First-principles data

Q: What does r2SCAN+rVV10 give for GeAsSe [Pnna]?
A: The lattice constant a is 5.085 Å, the lattice constant b is 10.19 Å, the lattice constant c is 11.92 Å, the density is 4.876 g/cm³ and the mean distance to the nearest neighbour is 2.395 Å.
Measurements on it find a = 5.062, b = 10.117, c = 11.687 Å (diffraction, on the paper's own axes) and a density of 5.03 g/cm³ (X-ray density, X-ray diffraction).

Task: estimate the DFT-PBEsol result for ZrFe2Sb [No. 194] (remark: not the ground state).
Answer: formation energy -0.3 eV per atom